Simulation summary

Ta4NiBeH in I222, orthorhombic
functional: r²SCAN
maximum phonon frequency ω_max at the Gamma point (no NAC): 1344 1/cm
minimum optical vibrational frequency: 86 1/cm
ν(H) for oscillation in unison with its own images: 1286 1/cm

Ta3SnH2 in R32
functional: r²SCAN
maximum phonon frequency ω_max at the Gamma point (no NAC): 1535 1/cm
minimum optical vibrational frequency: 86 1/cm
ν(H) for oscillation in unison with its own images: 1277 1/cm

GdIrH2 in P6_3/mmc, hexagonal
functional: r²SCAN
maximum phonon frequency ω_max at the Gamma point (no NAC): 2013 1/cm
minimum optical vibrational frequency: 52 1/cm
ν(H) for oscillation in unison with its own images: 1333 1/cm

ScCoGa5 in P4/mmm, tetragonal
functional: r²SCAN
maximum phonon frequency ω_max at the Gamma point (no NAC): 283 1/cm
minimum optical vibrational frequency: 99 1/cm
ν(Sc) for oscillation in unison with its own images: 223 1/cm

SrGa2Se4 in P4/nbm
functional: r²SCAN
maximum phonon frequency ω_max at the Gamma point (no NAC): 291 1/cm
wavenumber of the most intense infrared absorption band: 217 1/cm
fraction of the total IR intensity in the strongest line: 45 %
IIR of the most intense line: 637 km/mol per formula unit
ΣI_IR/V (all modes): 7.40 km/mol per Å³

ordered Cd0.5Zn0.5Cl2 in I-4, tetragonal
functional: r²SCAN
maximum phonon frequency ω_max at the Gamma point (no NAC): 292 1/cm
dominant Raman peak position (120–400 cm⁻¹ window): 214 1/cm
scattering efficiency S of the strongest band at Raman shifts from 120 to 400 cm⁻¹: 163.7 10⁻⁹ per cm and steradian
differential Raman cross-section per unit volume summed over all non-LO lines between 120 and 400 cm⁻¹: 178.4 10⁻⁹ per cm and steradian
peak area of the strongest Raman mode in the 120–400 cm⁻¹ region normalized to the area of the entire spectrum: 44 %

SrCd5 in P6/mmm, hexagonal
functional: r²SCAN
maximum phonon frequency ω_max at the Gamma point (no NAC): 160 1/cm
minimum optical vibrational frequency: 37 1/cm
ν(Sr) for oscillation in unison with its own images: 90 1/cm

SbAsO4 in P21/m
functional: r²SCAN
maximum phonon frequency ω_max at the Gamma point (no NAC): 896 1/cm
dominant Raman peak position (120–400 cm⁻¹ window): 377 1/cm
scattering efficiency S of the strongest band at Raman shifts from 120 to 400 cm⁻¹: 246.5 10⁻⁹ per cm and steradian
differential Raman cross-section per unit volume summed over all non-LO lines between 120 and 400 cm⁻¹: 651.5 10⁻⁹ per cm and steradian
peak area of the strongest Raman mode in the 120–400 cm⁻¹ region normalized to the area of the entire spectrum: 14 %

RbBaAlF6 in F-43m, cubic
functional: r²SCAN
maximum phonon frequency ω_max at the Gamma point (no NAC): 605 1/cm
wavenumber of the most intense infrared absorption band: 605 1/cm
fraction of the total IR intensity in the strongest line: 54 %
IIR of the most intense line: 1118 km/mol per formula unit
ΣI_IR/V (all modes): 15.11 km/mol per Å³

rhombohedral BaTiO3 in R3m
functional: r²SCAN
maximum phonon frequency ω_max at the Gamma point (no NAC): 541 1/cm
dominant Raman peak position (120–400 cm⁻¹ window): 303 1/cm
scattering efficiency S of the strongest band at Raman shifts from 120 to 400 cm⁻¹: 2410.0 10⁻⁹ per cm and steradian
differential Raman cross-section per unit volume summed over all non-LO lines between 120 and 400 cm⁻¹: 4581.1 10⁻⁹ per cm and steradian
peak area of the strongest Raman mode in the 120–400 cm⁻¹ region normalized to the area of the entire spectrum: 41 %
experimental value: highest zone-centre phonon 522 cm⁻¹ (single crystal, Raman scattering)

α-MoO3·H2O
functional: r2SCAN+rVV10
maximum phonon frequency ω_max at the Gamma point (no NAC): 3643 1/cm
dominant Raman peak position (120–400 cm⁻¹ window): 227 1/cm
scattering efficiency S of the strongest band at Raman shifts from 120 to 400 cm⁻¹: 201.2 10⁻⁹ per cm and steradian
differential Raman cross-section per unit volume summed over all non-LO lines between 120 and 400 cm⁻¹: 754.6 10⁻⁹ per cm and steradian
peak area of the strongest Raman mode in the 120–400 cm⁻¹ region normalized to the area of the entire spectrum: 9 %

BaCd2Pb2 in I4/mmm
functional: r2SCAN+rVV10
maximum phonon frequency ω_max at the Gamma point (no NAC): 114 1/cm
minimum optical vibrational frequency: -34 1/cm

Ti3Be2C2N2 in R-3m, rhombohedral
functional: r²SCAN
maximum phonon frequency ω_max at the Gamma point (no NAC): 769 1/cm
minimum optical vibrational frequency: 172 1/cm
RMS phonon frequency: 488 1/cm

BiZn2VO6 in P-1, triclinic
functional: r²SCAN
maximum phonon frequency ω_max at the Gamma point (no NAC): 877 1/cm
dominant Raman peak position (700–1400 cm⁻¹ window): 867 1/cm
scattering efficiency S of the strongest band at Raman shifts from 700 to 1400 cm⁻¹: 679.0 10⁻⁹ per cm and steradian
differential Raman cross-section per unit volume summed over all non-LO lines between 700 and 1400 cm⁻¹: 718.3 10⁻⁹ per cm and steradian
peak area of the strongest Raman mode in the 700–1400 cm⁻¹ region normalized to the area of the entire spectrum: 26 %

V2H in P-4m2
functional: r²SCAN
maximum phonon frequency ω_max at the Gamma point (no NAC): 1576 1/cm
minimum optical vibrational frequency: 265 1/cm
ν(H) for oscillation in unison with its own images: 1429 1/cm

Li2RhP2 in P4/mbm
functional: r²SCAN
maximum phonon frequency ω_max at the Gamma point (no NAC): 499 1/cm
minimum optical vibrational frequency: 137 1/cm
RMS phonon frequency: 301 1/cm